Calculated properties

r²SCAN predicts that the Mo-Pt compound MoPt in P4/mmm has a mean atomic volume of 15.1 Å3/atom.

PBE+D3(BJ) gives hafnium zirconium titanium sulfide (Hf2ZrTiS8) in P2/m ((001) in-plane biaxial strain of -2%) (remark: doubtful: the gap is so narrow that the bands may be inverted) a hole effective mass (harmonic mean over directions) of 0.333 m₀.

LDA gives magnesium zinc sulfide (MgZn4S5) in I-4m2 (remark: doubtful) a lowest Γ-point phonon frequency excluding acoustic modes (imaginary reported as negative) of 62.71 1/cm.

GGA-PBEsol predicts that lead mercury zinc sulfide (Pb2HgZnS4) in Cm has a calculated E_g (direct) of 0.865 eV.

PET-OMat-S (machine-learned potential) predicts that Li4Sr in P63/mmc (remark: without LO-TO splitting) has a highest phonon wavenumber at q = 0 (without LO–TO splitting) of 370 1/cm.

GGA-PBE predicts that the Zr-Ta-Mn compound ZrTaMn in Imma ((010) in-plane biaxial strain of -3%) has a mean atomic volume of 16.8 Å3/atom.

LDA predicts that SnAsBr in P3m1 (remark: doubtful: the cell is unstable against strain in DFT) has an elastic stiffness c11 of 64.87 GPa, an elastic stiffness c12 of 44.21 GPa, an elastic stiffness c13 of 24.24 GPa, an elastic stiffness c33 of 35.48 GPa and an elastic stiffness c44 of -14.02 GPa.

PET-OMat-S (machine-learned potential) predicts that KMgNdHg in F-43m has a mean atomic volume of 31.2 Å3/atom.

revPBE gives Pd4GeSi in P-6m2 (under 3 GPa) a density of states N(E) averaged over approximately E_F ± 0.2 eV of 0.496 states/eV per atom.

Measurements on TiO2 (P42/mnm) find a formation enthalpy of -943.9 kJ/mol (298 K, CODATA review of thermochemical data). r2SCAN+rVV10 predicts that rutile (titanium dioxide) (remark: doubtful: it includes the strain energy of another functional's geometry) has an enthalpy of formation of -3.38 eV/atom.

GGA-PBEsol predicts that barium zirconium titanium oxide (Ba2ZrTiO6) in Pmm2 has a unit-cell parameter a of 4.102 angstrom, a cell parameter along the b axis of 8.110 angstrom, a unit-cell edge length c of 4.162 angstrom, a ρ_calc of 6.114 g/cm^3, an average nearest-neighbor distance of 2.139 angstrom and a minimum distance from Ba to its nearest neighbors of 2.815 angstrom.

GGA-PBEsol gives Tl6ClBr5 in C2/m an enthalpy of formation of -0.90 eV/atom.

PBE+D3(BJ) gives MgB2F8 in P-3m1 a mean atomic volume of 12.2 Å3/atom.

GGA-PBE gives the Pt-Ag-Cu-Al compound PtAgCuAl in Pmmm (ε_[001] = +1.2%, uniaxial) a mean atomic volume of 14.9 Å3/atom.

r²SCAN gives zincblende boron antimonide a conduction-band effective mass of 0.33 m₀.

PET-OMat-S (machine-learned potential) gives barium magnesium sulfide (BaMg2S3) in Cmcm a mean atomic volume of 26.9 Å3/atom.